Calculated properties

Compound  Symmetry  System  expt.  Method  Mean atomic volume [Å³ per atom]
GaAl3N4  Pm  -3% uniaxial strain along [100]  -  PET-MAD-S 1.6 (machine-learned potential)  10.5
HfGeO4  I41/a  -  volume = 10.34 Å³/atom (diffraction)  DFT-PBE  10.7
Pb3Zr2TiO9  Amm2  -  -  SevenNet-l3i5+D3(BJ) (machine-learned potential)  14.1
HfMoN2  P-6m2  -  -  DFT (LDA)  10.3
CdHgSSe  P3m1  +1% (0001) biaxial strain  -  MACE-MPA-0 (machine-learned potential)  29.0
GeSnO4  F-43m  -  -  DFT-PBEsol  24.9
Mg3Zn5Te8  Pm  -  -  MACE-MPA-0+D3(BJ) (machine-learned potential)  30.2
BiGaSe2Te  P3m1  at p = 1 GPa  -  r2SCAN+D3(BJ)  26.3
ordered Ga1.5Al0.5O3  Cm  at p = 2 GPa  -  DFT-PBE  10.6
ScInAlN3  P3m1  -  -  DFT (LDA)  10.4
GeSi5  P3m1  -  -  DFT (LDA)  20.1
In2GaAlP4  R3m  -  -  DFT-r2SCAN  23.0